hcp Pb [P63/mmc] / DFT (LDA) / density of states within about 0.2 eV of the Fermi level 0.531 states/eV per atom
Ge3C [R3m] / DFT-PBE / density of states within about 0.2 eV of the Fermi level 0.147 states/eV per atom / mean Fermi velocity 4.097 10⁵ m/s / shear modulus (Hill average) 52.56 GPa / Young's modulus (Hill average) 129.8 GPa / elastic constant C11 141.8 GPa / elastic constant C12 53.69 GPa
Hg$_{4}$SnSe$_{4}$Te [R3m] / DFT (LDA) (remark: doubtful) / density of states within about 0.2 eV of the Fermi level 0.334 states/eV per atom
La2TeI2, sheet / DFT-r2SCAN / density of states within about 0.2 eV of the Fermi level 0.437 states/eV per atom
cuprostibite (dicopper antimonide), under biaxial strain of +0.75% in the (001) plane / DFT-PBE / density of states within about 0.2 eV of the Fermi level 0.317 states/eV per atom / energy relative to the unstrained cell 0.860 meV/atom / mean in-plane stress, positive in tension 0.955 GPa
Ta$_{3}$Mo [P4/mmm] / DFT-r2SCAN / density of states within about 0.2 eV of the Fermi level 1.038 states/eV per atom
YHfC4 [Pmmm], -1% biaxial strain in the (001) plane / revPBE / density of states within about 0.2 eV of the Fermi level 0.204 states/eV per atom
Ni2GeSi [Pmn21], +3% uniaxial strain along [100] / DFT (LDA) / density of states within about 0.2 eV of the Fermi level 0.247 states/eV per atom / energy relative to the unstrained cell 3.909 meV/atom / uniaxial stress, positive in tension 3.117 GPa
ordered Ba$_{0.5}$Ca$_{0.5}$MnBi$_{2}$ [P4mm], under biaxial strain of +1% in the (100) plane / DFT-PBEsol (remark: not the ground state; doubtful) / density of states within about 0.2 eV of the Fermi level 0.684 states/eV per atom
LiRh [P-6m2], -3% biaxial strain in the (0001) plane / DFT-r2SCAN / density of states within about 0.2 eV of the Fermi level 0.634 states/eV per atom / mean Fermi velocity 5.138 10⁵ m/s / energy relative to the unstrained cell 35.83 meV/atom / mean in-plane stress, positive in tension -15.04 GPa
ordered Hf$_{0.5}$Zr$_{0.5}$N [P4/mmm], under biaxial strain of +2.4% in the (001) plane / DFT-PBEsol / density of states within about 0.2 eV of the Fermi level 0.319 states/eV per atom / mean Fermi velocity 9.866 10⁵ m/s / energy relative to the unstrained cell 23.87 meV/atom / mean in-plane stress, positive in tension 13.61 GPa
CuZnS$_{2}$ [P3m1], under biaxial strain of +3% in the (0001) plane / DFT-r2SCAN / density of states within about 0.2 eV of the Fermi level 0.522 states/eV per atom / mean Fermi velocity 3.585 10⁵ m/s / energy relative to the unstrained cell 15.34 meV/atom / mean in-plane stress, positive in tension 4.291 GPa
CV$_{2}$ [P$\bar{3}$m1] / DFT (LDA) / density of states within about 0.2 eV of the Fermi level 0.563 states/eV per atom / mean Fermi velocity 2.205 10⁵ m/s
LiAg2Sb [Fm-3m] / DFT (LDA) / density of states within about 0.2 eV of the Fermi level 0.117 states/eV per atom
MnGe [P213] / DFT-PBE / density of states within about 0.2 eV of the Fermi level 0.579 states/eV per atom / spin polarisation near the Fermi level -0.74 % / largest spin moment on one atom 1.980 μB; vs expt.: ordered moment = 1.83 μB (B20 cubic, for Mn, 10 K, neutron powder diffraction)
HfNbCN [R3m] / DFT-PBEsol / density of states within about 0.2 eV of the Fermi level 0.325 states/eV per atom / mean Fermi velocity 6.835 10⁵ m/s
TiTaAl6 [Cmmm], +3% biaxial strain in the (001) plane, other dimensions held / DFT (LDA) / density of states within about 0.2 eV of the Fermi level 0.301 states/eV per atom / energy relative to the unstrained cell 26.95 meV/atom / mean in-plane stress, positive in tension 8.974 GPa
Na (sodium) [I4/mmm] / DFT-PBEsol / density of states within about 0.2 eV of the Fermi level 0.459 states/eV per atom / mean Fermi velocity 10.64 10⁵ m/s / shear modulus (Hill average) 2.81 GPa / Young's modulus (Hill average) 7.54 GPa / elastic constant C11 8.80 GPa / elastic constant C12 7.50 GPa; vs expt.: Na (bcc, Im-3m): shear modulus = 2.53 GPa (298 K), Young's modulus = 6.8 GPa
BaCoHfO$_{4}$ [I4mm] / DFT (LDA) / density of states within about 0.2 eV of the Fermi level 0.376 states/eV per atom / spin polarisation near the Fermi level -69.24 % / largest spin moment on one atom 1.254 μB
Zr$_{2}$TiNiSi$_{4}$ [Pm], under biaxial strain of -3% in the (100) plane / DFT (LDA) / density of states within about 0.2 eV of the Fermi level 0.529 states/eV per atom
TaWSe$_{4}$, two-dimensional crystal, uniaxial strain of +2.4% parallel to the shortest primitive vector / DFT-PBE / density of states within about 0.2 eV of the Fermi level 0.494 states/eV per atom / energy relative to the unstrained cell 5.517 meV/atom / uniaxial stress, positive in tension 2.207 N/m
MoRu [Pm$\bar{3}$m] / rSCAN / density of states within about 0.2 eV of the Fermi level 1.066 states/eV per atom / mean Fermi velocity 4.929 10⁵ m/s / spin polarisation near the Fermi level 35.72 % / largest spin moment on one atom 0.778 μB
Zn$_{3}$CTe [Pmmm], P = 4 GPa / PW91 / density of states within about 0.2 eV of the Fermi level 0.202 states/eV per atom
TiNiSi4 [F222], at 20 GPa / LDA (VWN) / density of states within about 0.2 eV of the Fermi level 0.534 states/eV per atom